First-principles data

formula	space group	system	experiment	method	remark	result
Ni4P4Ti5	P-1, #2	neutral Ti vacancy (4-fold site), 26-atom cell	-	HSE06	-	density of states N(E) averaged over approximately E_F ± 0.4 eV 0.519 states/eV per atom
Mg3MoO6	R-3, #148	neutral interstitial H atom, 40-atom cell	-	r²SCAN+rVV10	doubtful: differences from other cells or methods may come from unequal k-meshes, smearings or other settings	maximum spin magnetic moment on a single atom 0.542 μ_B
(110) AlNbTiW surface	P4mm, #99	4.6 Å film	-	TM	doubtful: it includes the strain energy of another functional's geometry	specific surface energy 2.63 J/m2
CuMgMn3O8	C2/m, #12	Bi on the Mn site (site 1 of 2), 1 in 6	-	PBEsol	doubtful	substitutional energy 0.66 eV
MnAsSeS3	P-1	-	-	r²SCAN+rVV10	-	magnetic moment per atom 0.38 μ_B/atom
As3Ga3InP	Pmm2, #25	Si on the Ga site (next to 3 As and 1 P), 1 in 12	-	r2SCAN	doubtful	substitutional energy 1.75 eV
Cd3Mg2S5	R-3m, #166	-	-	HSE06	doubtful: it includes the strain energy of another functional's geometry	enthalpy of formation -1.01 eV/atom
AsBa2	Pnma, #62	Ge on the As site, 1 in 8	-	HSE06	-	substitutional energy 1.14 eV
(11-20) Li2MgN2Zn surface	R3m, #160	8.7 Å film	-	r2SCAN	-	computed energy gap 1.24 eV
AgCu2	I4/mmm, #139	neutral Ag vacancy, 27-atom cell, Cu-rich	-	PBEsol	-	formation enthalpy 1.13 eV
(010) MgRb2Se4Zn2 surface	C2/m, #12	6.0 Å film	-	PBEsol	-	ionization energy 3.65 eV
I6Na2Tc	R-3, #148	Te on the I site, 1 in 24	-	r²SCAN-L	doubtful: it includes the strain energy of another functional's geometry	substitutional energy 0.73 eV
Ti4CO5	C2/m	-	-	OFR2	-	computed energy gap 0.00 eV
Ag2Se	Pnma	(001) surface, 13.8 Å film	bulk Ag2Se (P212121): band gap 0.2 eV (polycrystal)	PBEsol	doubtful: the gap is so narrow that the bands may be crossed or inverted	computed energy gap 0.06 eV
SrTlO2Br	P21/m	(010) surface, 8.7 Å film	-	optPBE-vdW	-	computed energy gap 2.13 eV
Al4Ga4SSe7	P3m1, #156	neutral Ga vacancy (site 4 of 4), 48-atom cell, from the pure elements	-	HSE06+D3(BJ)	doubtful: it includes the strain energy of another functional's geometry	formation enthalpy 2.40 eV
Mo3Nb2Ta	Amm2, #38	-	-	PET-OMAD-S (machine-learned potential)	-	incompressibility 206 GPa
(001) Cu2Li2S4Ti surface	I-42m, #121	11.2 Å film	-	HISS	-	computed energy gap 3.12 eV
(001) C2NTi8 surface	C2/m, #12	9.0 Å film	-	OFR2	-	computed energy gap 0.00 eV
(101) Br2Cl4Rb2Zr surface	I4/m, #87	6.0 Å film	-	GAM	doubtful: it includes the strain energy of another functional's geometry	specific surface energy 0.07 J/m2
BrTe2Tl5	I4/mcm, #140	neutral Te-on-Br antisite, 32-atom cell, from the pure elements	-	TM	doubtful: it includes the strain energy of another functional's geometry	formation enthalpy 1.49 eV
LaMg9Sc2	C2/m, #12	Ti on the Sc site, 1 in 6	-	HSE06	-	substitutional energy 0.69 eV
InS3Sb	C2/m, #12	2D sheet, 1 layer	-	LDA	-	ionization energy 5.90 eV
Ir4Ti4Zr5	I4/m, #87	-	-	PET-OMat-S (machine-learned potential)	-	volume per atom 18.9 Å³/atom